* Y3Pt3Al (Cmcm): DFT-r2SCAN cell volume per atom 21.5 Å³/atom
* Sr6AsP2I3 (C2/m): r2SCAN+rVV10 cell volume per atom 34.5 Å³/atom
* Y2Ni4GeSb3 (P-4m2): DFT-r2SCAN cell volume per atom 18.2 Å³/atom
* cubic Rb2KFeF6: r2SCAN+U cell volume per atom 17.5 Å³/atom; vs experimental value: volume = 17.44 Å³/atom (293 K, diffraction)
* KCrSnSe4 (Pm): r2SCAN+rVV10 cell volume per atom 27.6 Å³/atom
* Ba3Sr2Ca7 (P2/m): DFT-r2SCAN cell volume per atom 51.5 Å³/atom
* La4As2PS (P2/m): r2SCAN+rVV10 cell volume per atom 27.9 Å³/atom
* KYbP2O7 (P21/c): DFT-r2SCAN cell volume per atom 15.2 Å³/atom; vs experimental value: volume = 15.17 Å³/atom (298 K, diffraction)